1. pyrite FeS2 (space group Pa-3), (001) surface, 5.3 Å film: PBE (remark: doubtful) theoretical minimum vertical band gap 0.602 eV
2. Sb2Te3 (space group R-3m), sheet, 3 layers: PBE+D3(BJ) average nearest-neighbour interatomic distance 3.030 Å, height difference Δz between the highest and lowest atoms 27.42 Å, average layer-to-layer distance 10.02 Å
3. Ti6C5N(010) surface (space group C2/m, monoclinic), 13.5 Å film: r²SCAN vacuum work function 3.96 eV
4. TaMoS2Se2 (space group P3m1, trigonal): LDA near-Fermi-level density of states (DOS, window half-width ≈ 0.4 eV) 0.362 states/eV per atom
5. FeSb2 (space group Pnnm), (010) surface, 16.1 Å film: PBE (remark: doubtful) vacuum work function 4.63 eV
6. In2Ga(010) surface (space group Fmmm, orthorhombic), 4.8 Å film: PW91 (remark: doubtful: it includes the strain energy of another functional's geometry) surface energy γ 0.36 J/m2
7. LiIO3 (space group P3, trigonal), tin incorporated on the iodine sublattice (Sn_I), 1 in 6: r²SCANh theoretical widest band gap in the vicinity of the Fermi level 3.128 eV, theoretical energy of the lowest unoccupied state relative to the highest occupied state 0.000 eV, total spin magnetic moment of the cell 1 μ_B, maximum spin magnetic moment on a single atom 0.186 μ_B [measured: undoped LiIO3 (P63): band gap 4.37 eV (298 K)]
8. W4Al4BiSb3 (space group Imm2, orthorhombic): PBE near-Fermi-level density of states (DOS, window half-width ≈ 0.4 eV) 0.228 states/eV per atom, mixing energy relative to WAlBi and WAlSb in the I4mm structure 7.068 meV atom⁻¹
9. TiBrCl (space group P4/nmm): LDA lattice parameter a 4.410 Å, c 6.215 Å
10. ordered GaSe0.25S0.75, 2D sheet: WC (remark: doubtful) electron affinity χ 3.83 eV
11. TaPbPCl (space group P3m1), sheet, 3 layers: PBE+D3(BJ) near-Fermi-level density of states (DOS, window half-width ≈ 0.2 eV) 0.353 states/eV per atom
12. In2SeS (space group P-6m2), neutral S interstitial, 32-atom cell, from the pure elements: PBE+D3(BJ) E_form 1.35 eV
13. BeZrB, (11-20) slab, about 8 Å thick (on the ordered crystal's own axes): LDA vacuum work function 4.03 eV
14. Cu2NiSn (space group Pmn21): MACE-MPA-0 (machine-learned potential) formation energy per atom -0.06 eV per atom [measured: Cu2NiSn (alloy, Fm-3m): formation enthalpy -56.39 kJ/mol (298 K, tin solution drop calorimetry)]
15. Ag3Cu3Sn2 (space group Pmm2), neutral Sn vacancy (site 2 of 2), under -0.75% of biaxial strain in the (100) plane (on the ordered crystal's own axes), 32-atom cell, from the pure elements: r²SCAN (remark: doubtful: it includes the strain energy of another functional's geometry) E_form 0.59 eV
16. CdP2SnS6 (space group R-3, rhombohedral), 2D sheet, 1 layer: rev-vdW-DF2 E_vac − E_VBM 5.90 eV
17. ordered MoS0.75Se1.25 (space group P3m1, trigonal), phosphorus incorporated on the sulfur sublattice (P_S) (site 1 of 3), 1 in 9: PBE (remark: doubtful: it includes the strain energy of another functional's geometry) substitution energy E_sub 1.53 eV
18. ZnHgSTe (space group Pmm2, orthorhombic), antimony incorporated on the tellurium sublattice (Sb_Te), 1 in 8: r²SCAN (remark: doubtful: the moment doesn't fit the electron count, so bands are partly filled on this k-mesh) total spin magnetic moment of the cell 0.651 μ_B, maximum spin magnetic moment on a single atom 0.118 μ_B
19. SnGeO4 (space group P-421m), (100) surface, 6.9 Å film: PBE E_vac − E_VBM 8.00 eV
20. wurtzite HgTe(10-10) surface, 8.0 Å film: revPBE (remark: doubtful: it includes the strain energy of another functional's geometry) surface energy γ 0.00 J/m2
21. Mo2SSeTe2 (space group P3m1, trigonal), indium incorporated on the molybdenum sublattice (In_Mo) (next to 3 S and 3 Te), 1 in 8: MACE-MPA-0 (machine-learned potential) (remark: doubtful: it includes the strain energy of another functional's geometry) substitution energy E_sub 2.67 eV
22. Ta3NbN4O4 (space group Cm, monoclinic), carbon incorporated on the nitrogen sublattice (C_N) (next to 1 Nb and 1 Ta), 12.5% C: r²SCAN lattice parameter a 13.14 Å, length of lattice vector b 3.861 Å, c 6.756 Å, doped-site bond distance d_avg, averaged over the 2 nearest neighbours 1.995 Å, relative change in volume per atom 0.958 %
23. BiSbTe3, neutral tellurium monovacancy (V_Te) (next to 2 Bi and 1 Sb) in a sheet, 20-atom cell: PBE (remark: doubtful) electron affinity χ 4.26 eV
24. In4Al3GaSe12 (space group R3), neutral In vacancy (site 3 of 4), 40-atom cell: PBE average nearest-neighbor outward relaxation at the defect site -0.133 Å, maximum host-atom displacement 0.274 Å
25. SrCuO2 (space group Cmcm, orthorhombic): PBE volume per atom 14.7 Å³ per atom
26. MnTe (space group Fm-3m, cubic): PBEsol (remark: not the ground state) lattice parameter a 5.578 Å, D_calc 6.986 g/cm³, average nearest-neighbour interatomic distance 2.789 Å, shortest interatomic distance 2.789 Å [measured: MnTe (hexagonal, P63/mmc): density 6 g/cm³ (298 K)]
27. Ga2ScN3 (space group Cm, monoclinic): PBE mean electronic dielectric constant ε_∞ 6.416, orientationally averaged refractive index in the long-wavelength limit 2.533
28. Ba2ZrTiO6 (space group Fm-3m, cubic), nitrogen incorporated on the oxygen sublattice (N_O), 1 in 24: r²SCAN+D3(BJ) substitution energy E_sub 5.67 eV
29. ordered K0.8Na0.2Cl(11-20) surface (space group R-3m, rhombohedral), 4.4 Å film: WC surface energy γ 0.28 J/m2
30. pyrite-type PdS2 (space group Pa-3, cubic): r²SCAN near-Fermi-level density of states (DOS, window half-width ≈ 0.4 eV) 0.555 states/eV per atom
31. W2MoS3Se3 (space group Cm), sheet, 1 layer: vdW-DF-cx (remark: doubtful) electron affinity χ 3.81 eV
32. AgCu2AuSn2(100) surface (space group I4mm, tetragonal), 6.3 Å film: PBE vacuum work function 4.35 eV